| formula | symmetry | system | functional | remark | result | experiment |
|---|---|---|---|---|---|---|
| rhombohedral Sb2Se3 | - | - | PET-OMat-S+D3(BJ) (machine-learned potential) | - | C44 24.03 GPa; Poisson's ratio ν_H in the Hill approximation 0.289 | - |
| RuNi4Si10 | R-3m | - | revPBE | - | volume 14.1 Å^3/atom | - |
| rhombohedral Sc2Y | R-3m, no. 166 | - | DFT-PBE | - | density of electronic states g(E) within roughly 0.2 eV on either side of the Fermi level 1.650 states/eV per atom; mean Fermi speed 2.180 10⁵ m/s | - |
| rhombohedral ordered In0.5Al1.5O3 | R3, no. 146 | - | DFT-PBE | - | theoretical smallest direct gap 3.580 eV | - |
| rhombohedral ordered Cd0.5Zn0.5Se0.5Te0.5 | R3m, no. 160 | - | optB88-vdW | without LO-TO splitting | highest phonon wavenumber at q = 0 (without LO–TO splitting) 204 1/cm | - |
| B1 CsBr | - | external pressure of 1 GPa | DFT-PBEsol | - | mean electronic dielectric constant ε_∞ 2.768 | CsBr (CsCl structure, Pm-3m) at ambient pressure: electronic permittivity = 2.78 (290 K) |
| rhombohedral ordered Mg0.5Cd0.25Zn0.25Se | R-3m, no. 166 | - | mBJ | - | CBM effective mass 0.28 m_0 | - |
| orthorhombic La2YScO6 | Amm2, no. 38 | - | DFT-PBEsol | - | CBM effective mass 0.96 m_0 | - |
| HfTi3N4 | C2/m | -3% biaxial strain in the (100) plane | DFT (r2SCAN) | - | density of electronic states g(E) within roughly 0.2 eV on either side of the Fermi level 0.386 states/eV per atom; average in-plane stress (tensile positive) -17.85 GPa | - |
| monoclinic LiScAs2O7 | C2, no. 5 | [100] axis strained uniaxially by +2.4% | DFT-PBEsol | - | volume 12.7 Å^3/atom | - |
| InOH | Fddd | - | r2SCAN+rVV10 | - | theoretical energy band gap 2.60 eV | - |
| monoclinic CsRbSnBr3I3 | C2, no. 5 | - | DFT-PBEsol | - | CBM effective mass 0.36 m_0 | - |
| hexagonal MoSeTe | P6_3mc, no. 186 | biaxially strained by -0.5% in the (0001) plane | PBE+D3(BJ) | - | lowest zone-center optical phonon frequency (negative if imaginary) 31.67 1/cm; mean electronic dielectric constant ε_∞ 16.58; isotropically averaged refractive index n(λ → ∞) 4.071 | - |
| Bi8Te9 | R-3m | -2% biaxial strain in the (0001) plane | B3LYP | doubtful | theoretical smallest direct gap 0.396 eV | - |
| AuAgPb3 | C2 | - | DFT (r2SCAN) | - | cell length a 11.32 Å; lattice parameter b 6.794 Å; lattice constant c 6.963 Å; crystallographic density D_x 11.72 g/cm³; average nearest-neighbor distance 2.929 Å; conventional unit-cell parameter β 101.2 ° | - |
| half-Heusler TaFeSb | - | - | DFT (r2SCAN) | - | bulk modulus B_0 190 GPa | - |
| CrSe2 | - | sheet, +4% uniaxial strain in its plane, at right angles to a shortest lattice vector | DFT (r2SCAN) | - | density of electronic states g(E) within roughly 0.2 eV on either side of the Fermi level 0.620 states/eV per atom; spin polarization near the Fermi level 72.64 %; max. atomic spin moment m_s 2.656 μB; elastic strain energy 8.148 meV/atom; in-plane uniaxial stress (+ tensile, − compressive) 1.655 N/m | - |
| Hf2TiSe3Te3 | - | two-dimensional (2D) nanosheet, biaxial in-plane strain ε = +1% | DFT-PBE | - | electron work function 4.96 eV | - |
| cubic SrNbO3 | - | [001] axis strained uniaxially by -1% | DFT-PBEsol | - | volume 12.9 Å^3/atom | unstrained SrNbO3 (Pnma): volume = 13.07 Å³/atom (diffraction) |
| orthorhombic GeSc2SeTe3 | Imm2, no. 44 | external pressure of 3 GPa | PET-MAD-S 1.6 (machine-learned potential) | - | volume 26.4 Å^3/atom | - |
| trigonal ordered Zr0.5Ti0.5S2 | P-3m1, no. 164 | - | PBE+D3(BJ) | - | lowest zone-center optical phonon frequency (negative if imaginary) 39.96 1/cm | - |
| monoclinic ordered In0.5Al0.25Ga0.25N | Pm, no. 6 | - | HSE06@PBE | - | theoretical energy band gap 1.68 eV | - |
| cubic Na4H3F | Pm-3m, no. 221 | uniaxial [110] strain of +1%, laterally clamped | rev-vdW-DF2 | - | CBM effective mass 0.43 m_0 | - |
| K2YAuCl6 | Fm-3m | - | hybrid DFT (HSE06) | - | theoretical smallest direct gap 4.055 eV | - |
| tetragonal ordered Hf0.5Zr0.5GeO4 | I-4, no. 82 | biaxially strained by +2% in the (100) plane | HSE06@PBE | - | theoretical smallest direct gap 5.624 eV | - |
| rhombohedral NaLa2FeO6 | R-3, no. 148 | - | hybrid DFT (HSE06) | - | max. atomic spin moment m_s 2.815 μB | - |
| hexagonal Pd6GeSi2 | P-6, no. 174 | - | DFT-PBE | - | cell length a 6.623 Å; lattice constant c 3.501 Å; crystallographic density D_x 9.581 g/cm³; average nearest-neighbor distance 2.500 Å; shortest Pd nearest-neighbour distance 2.455 Å; maximum distance from Pd to its first-shell neighbors 2.955 Å | - |
| tetragonal ordered Hf0.5Zr0.5O2 | I-4m2, no. 119 | - | DFT (LDA) | - | theoretical energy band gap 3.99 eV | - |
| thiospinel ZnCo2S4 | - | - | MACE-MPA-0 (machine-learned potential) | - | volume 16.0 Å^3/atom | - |
| AuNi3Sn4 | Pmma | - | PET-OMat-S (machine-learned potential) | - | bulk modulus B_0 99 GPa | - |
| TiO2(B) | C2/m | +2% uniaxial strain along [010] | PET-OMAD-S (machine-learned potential) | - | elastic strain energy 3.171 meV/atom; uniaxial normal stress (compression negative) 4.415 GPa | - |
| Ge2SnTiO6 | Pmm2 | - | DFT-PBE | - | crystallographic density D_x 4.866 g/cm³; average nearest-neighbor distance 1.975 Å; cell length a 3.776 Å; lattice parameter b 7.553 Å; lattice constant c 4.881 Å; average nearest-neighbor distance at the 8-coordinate Ge site 2.570 Å | - |